[PBEsol] lanthanum yttrium oxide LaYO₃ (P2₁/m, monoclinic): energy of formation = -3.58 eV per atom
[PBEsol] bismuth vanadium telluride BiVTe₄ (C2/m, monoclinic): energy of formation = -0.10 eV per atom
[PBE] β-NiAl: volume = 12.1 Å³ per atom [measured: volume 11.96 Å³/atom (diffraction)]
[PBEsol] GeSi4 (C2/m): volume = 20.5 Å³ per atom
[PBE+D3(BJ)] lithium gallium fluoride LiGaF₄ (R3̄m, rhombohedral), same cell size and shape as LiInF₄: computed band gap = 3.70 eV
[PET-OMAD-S (machine-learned potential)] WC-type MoN (P6̄m2, hexagonal): shear modulus (Hill average) = 123.1 GPa, Young's modulus (Hill average) = 328.2 GPa, elastic constant C11 = 490.1 GPa, elastic constant C12 = 193.9 GPa, elastic constant C13 = 259.3 GPa, elastic constant C33 = 567.8 GPa [measured: MoN (P63mc): shear modulus 190 GPa (ultrasonic sound velocities)]
[PET-MAD-S 1.6 (machine-learned potential)] hafnium zirconium carbide HfZrC₂ (P4/mmm, tetragonal) (remark: without LO-TO splitting): top optical phonon = 528 cm⁻¹
[PBE+D3(BJ)] hcp Zn (P63/mmc), +2% uniaxial strain along [0001] (remark: doubtful): mean Fermi velocity = 14.98 10⁵ m/s, energy relative to the unstrained cell = 1.600 meV/atom
[Stillinger-Weber (force field)] Zn₅S₃SeTe (Imm2, orthorhombic): volume = 22.3 Å³ per atom
[mBJ] Hf₃Ge₂SiN₈ (Pm, monoclinic) (remark: doubtful): hole mass (harmonic mean over directions) = 1.764 m_e
[r²SCAN] Ge₉Si₇ (Cm, monoclinic): density = 4.107 g/cm³, mean distance to the nearest neighbour = 2.395 Å, lattice constant a = 7.864 Å, lattice constant b = 7.863 Å, lattice constant c = 11.12 Å, β of the conventional cell = 90.01 °
[HSE06@PBE] SnSi5C6 (Cm), +2.4% biaxial strain in the (001) plane: computed band gap = 1.89 eV
[PBEsol] Sn₂GeSi (P4̄m2, tetragonal), -1.5% biaxial strain parallel to (001), zero out-of-plane strain (remark: doubtful: the gap is so narrow that the bands may be crossed or inverted): computed smallest direct gap = 0.122 eV
[PBE] Fe₅B₂Si (I4/mcm, tetragonal), -0.75% [001] uniaxial strain: lattice constant a = 5.541 Å, lattice constant c = 10.26 Å, density = 6.937 g/cm³, mean distance to the nearest neighbour = 2.108 Å, shortest distance from Fe to its first shell of neighbours = 2.141 Å, longest distance from Fe to its first shell of neighbours = 2.564 Å [measured: unstrained Fe5B2Si (Cr5B3 type, I4/mcm): a = 5.54, c = 10.32 Å]
[PBEsol] MnNi3Al2 (P4/mmm): net moment = 0.68 μB per atom
[PBE] titanium silicide TiSi (Cmmm, orthorhombic), -3.6% [001] uniaxial strain: volume = 14.6 Å³ per atom